| Crystal | Space group | System | Theory | Remark | Result | expt. |
|---|---|---|---|---|---|---|
| NbNiCu2 | P4mm | - | r2SCAN+rVV10 | - | volume per atom 12.7 Å^3/atom | - |
| TiNbP2 | P-3m1, #164 | lattice parameters set to TiWP2 values | DFT (r2SCAN) | without LO-TO splitting | highest Γ-point phonon frequency 421 cm⁻¹ | - |
| ScAlO3 | R-3c | - | RPA@r2SCAN | - | enthalpy of formation -3.51 eV/atom | - |
| VWN | Imma | - | DFT-LDA | - | enthalpy of formation -0.82 eV/atom | - |
| Sc2Ni2Pb | Immm, #71 | - | DFT (r2SCAN) | - | enthalpy of formation -0.44 eV/atom | - |
| Na2CuSbS4 | I-42m | - | DFT (r2SCAN) | - | m_e* 0.29 m_e | - |
| PbSnSSe | R3m, #160 | 1.5 GPa | DFT (PBEsol) | - | lowest optical phonon frequency at Γ (imaginary shown as negative) 60.53 cm⁻¹ | - |
| CsRbKIrBr6 | F-43m, #216 | - | hybrid DFT (HSE06) | - | enthalpy of formation -1.37 eV/atom | - |
| AgGaTe2O8 | C2/m, #12 | lattice parameters set to AgInTe2O8 values | DFT (PBEsol) | doubtful: the gap is so narrow that the bands may be crossed or inverted | calculated bandgap 0.02 eV | - |
| MgRh2In | R-3m | - | DFT (PBEsol) | - | DOS within ~0.4 eV of E_F 0.382 states/eV per atom; maximum zone-centre phonon frequency ω_max of the modelled cell 286.1 cm⁻¹ | - |
| Ag2CdGeSe2Te2 | C2, #5 | ε_[010] = -0.5%, uniaxial | r2SCAN+SOC | doubtful: the gap is so narrow that the bands may be crossed or inverted | calculated minimum direct band gap 0.148 eV | - |
| Cd4SrO5 | I4/m, #87 | - | evGW0@r2SCAN | - | calculated minimum direct band gap 1.880 eV | - |
| Au3CuAg2 | C2/m, #12 | - | EAM (force field) | without LO-TO splitting | highest Γ-point phonon frequency 167 cm⁻¹ | - |
| As2S3 | Pnma, #62 | lattice parameters set to Sb2S3 values | rVV10 | without LO-TO splitting | highest Γ-point phonon frequency 359 cm⁻¹ | - |
| chalcopyrite AgAlTe2 | - | - | DFT (r2SCAN) | - | low-frequency dielectric constant 9.5 | - |
| CsCl-type CoHf | - | - | r2SCAN+SOC | not the ground state | magnetization M 0.49 μB per atom | - |
| AgCuTlInSe4 | I-4, #82 | - | DFT (PBEsol) | without LO-TO splitting | highest Γ-point phonon frequency 209 cm⁻¹ | - |
| GaAlNP | R3m | +1% biaxial strain in the (0001) plane, other dimensions held | TM | - | E(ε) − E(0) 2.254 meV/atom; average of the two in-plane principal stresses (tension taken as positive) 2.537 GPa | - |
| anatase HfO2 | I41/amd, #141 | 12 GPa | DFT (PBEsol) | without LO-TO splitting | highest Γ-point phonon frequency 714 cm⁻¹ | HfO2 (P21/c) at ambient pressure: highest zone-centre phonon = 773 cm⁻¹ (Raman scattering) |
| BF2 | P21/c, #14 | 1 GPa | rVV10 | - | volume per atom 12.2 Å^3/atom | BF2 (P21/c) at ambient pressure: volume = 14.07 Å³/atom (diffraction) |
| Sc2C | I41/amd, #141 | - | DFT (r2SCAN) | - | volume per atom 17.4 Å^3/atom | - |
| CdZn4S2Te3 | R3m | - | SCAN0 | - | calculated bandgap 2.19 eV | - |
| In5Al2Sb3As4 | R3m, #160 | - | PET-OMAD-S (machine-learned potential) | - | shear modulus (VRH average) 23.44 GPa; modulus of elasticity (Hill average) 60.82 GPa; single-crystal elastic constant C11 85.02 GPa; single-crystal elastic constant C12 33.80 GPa; single-crystal elastic constant C13 29.16 GPa; single-crystal elastic constant C33 95.78 GPa | - |
| SnPt2Se6 | R-3 | - | rev-vdW-DF2 | - | enthalpy of formation -0.37 eV/atom | - |
| KAgB2O4 | Cm, #8 | - | MACE-MPA-0 (machine-learned potential) | - | bulk modulus K 38 GPa | - |
| MgCu2GeTe4 | I-42m, #121 | 6 GPa | vdW-DF-cx | - | volume per atom 26.4 Å^3/atom | - |
| Ni2AuSn | Fm-3m | - | AM05 | - | DOS within ~0.2 eV of E_F 0.525 states/eV per atom; Fermi velocity averaged over the Fermi surface 6.708 10⁵ m/s | - |
| Ga5AlP4As2 | P3m1, #156 | - | GFN1-xTB (tight binding) | - | volume per atom 23.9 Å^3/atom | - |
| Sc2HfO2 | Immm | - | DFT (r2SCAN) | - | density ρ 7.351 g/cm³; average nearest-neighbor distance 2.181 angstrom; lattice parameter a 3.223 angstrom; unit-cell edge length b 4.313 angstrom; c 9.762 angstrom; average nearest-neighbor distance at the 6-coordinate O site 2.225 angstrom | - |
| TaTiMo2P4 | Pmm2, #25 | - | hybrid DFT (HSE06) | - | bulk modulus K 213 GPa | - |
| Ba2Rh2Si3Ge3 | C2, #5 | ε_[001] = -2.25%, uniaxial | rSCAN | - | DOS within ~0.2 eV of E_F 0.404 states/eV per atom | - |
| Th4N4ClF3 | Cm, #8 | - | DFT (r2SCAN) | - | mean F–neighbor distance (10 nearest neighbors) 3.042 angstrom; mean Cl–neighbor distance (10 nearest neighbors) 3.164 angstrom | - |